BiSn4As2 [No. 1]
functional: r2SCAN meta-GGA
calculated energy band gap: 0.0 eV

La2NP [P4/nmm], at 2 GPa
functional: TM
calculated energy band gap: 0.0 eV

ordered MoOI0.5Cl3.5 [No. 1], (100) plane strained biaxially by +1.5%, remaining dimensions unchanged
functional: TPSSh
calculated energy band gap: 1.2 eV

Cd2Pb4I11Br [Pm], on the lattice of Sr2Pb4I11Br
functional: HSE06 hybrid DFT
calculated energy band gap: 2.6 eV

ZrNb2SeTe5 [No. 156], (0001) biaxial strain, ε = +1.2%
functional: rev-vdW-DF2
calculated energy band gap: 0.0 eV

VPtGeSi [No. 99], in the unit cell of PtNiGeSi
functional: TM
calculated energy band gap: 0.0 eV

C4H7BrINSe2 [No. 9]
functional: ωB97X
calculated energy band gap: 8.0 eV

Hg4SnSe5 [R-3m], on the lattice of Pb4SnSe5
functional: WC
calculated energy band gap: 0.0 eV

As2SO5 [No. 8], at a pressure of 5 GPa
functional: CAM-B3LYP
calculated energy band gap: 6.6 eV

Ag2LaYS4 [I-4m2]
functional: PBEsol+SOC
calculated energy band gap: 0.2 eV

3C-AlN, shear strain of +4.5% between the [110] and [001] directions
functional: HSE06 hybrid DFT
calculated energy band gap: 4.4 eV
experiment: unstrained AlN (zincblende, F-43m): band gap = 5.34 eV

GaNbZrC [No. 156]
functional: HSE06 hybrid DFT
calculated energy band gap: 0.0 eV

InPS [No. 12]
functional: evGW0@r2SCAN
calculated energy band gap: 2.0 eV

AuSbSn [No. 166], in the unit cell of CuSbSn
functional: HSE06 hybrid DFT
calculated energy band gap: 0.0 eV

B2 RuAl [Pm-3m], +1.6% biaxial strain in the (110) plane
functional: HISS+SOC
calculated energy band gap: 0.0 eV
experiment: unstrained RuAl (Pm-3m): band gap = 0 eV (metallic, no gap)

Mo4Al2Nb3 [No. 164], ε_[1-100] = -4.5%, uniaxial
functional: DFT (PBEsol)
calculated energy band gap: 0.0 eV

Ge2SeTe, sheet
functional: HSE06 hybrid DFT
calculated energy band gap: 0.9 eV

B2NP, sheet, in the unit cell of B2NAs
functional: HSE06 hybrid DFT
calculated energy band gap: 2.7 eV

stannite Cu2ZnSiTe4 [I-42m], -1.5% biaxial strain in the (110) plane
functional: HSE06 hybrid DFT
calculated energy band gap: 0.9 eV
experiment: unstrained Cu2ZnSiTe4 (stannite, I-42m): band gap = 1.47 eV (300 K, direct)

ordered SnS0.5Se0.5 [No. 26]
functional: GW (G0W0@PBE)
calculated energy band gap: 0.8 eV

Ca8Co [Fm-3m], -0.75% uniaxial strain along [110]
functional: HSE12s
calculated energy band gap: 0.0 eV

Cu2Ag2EuLaGe4 [No. 21], in the unit cell of SrEuAg2Cu2Ge4
functional: HSE06 hybrid DFT
calculated energy band gap: 0.0 eV

InGa2TeSe2 [P3m1], -1% biaxial strain in the (0001) plane
functional: GW (G0W0@HSE06)
calculated energy band gap: 1.5 eV

IrAgCoCu [P3m1]
functional: DFT-LDA
calculated energy band gap: 0.0 eV

Al5Rh2Ti [No. 10]
functional: DFT (PBEsol)
calculated energy band gap: 0.0 eV

GaCrB2O6 [No. 148], ε_[0001] = +1.5%, uniaxial
functional: HSE06 hybrid DFT
calculated energy band gap: 5.1 eV

LaCsGe2O6 [No. 123]
functional: r2SCAN+D3(BJ)
calculated energy band gap: 0.2 eV

Al5Ti4Pt [No. 83]
functional: HSE06 hybrid DFT
calculated energy band gap: 0.0 eV

Sn3Cd3S4Se2 [No. 12]
functional: HSE06 hybrid DFT
calculated energy band gap: 0.6 eV

AlCdAgTe3 [No. 8], (001) biaxial strain, ε = +0.8%
functional: GW (G0W0@HSE06)
calculated energy band gap: 1.6 eV

InAgCdMgS4 [No. 8], shear strain of +5.4% between the [001] and [010] directions
functional: HSEsol
calculated energy band gap: 1.4 eV

C4H10N2O4 [No. 19], (001) biaxial strain, ε = -1%
functional: HSE06+D3
calculated energy band gap: 6.6 eV
experiment: unstrained C4H10N2O4 (P212121): optical gap = 5.1 eV (single crystal, UV-vis absorbance and diffuse reflectance edge)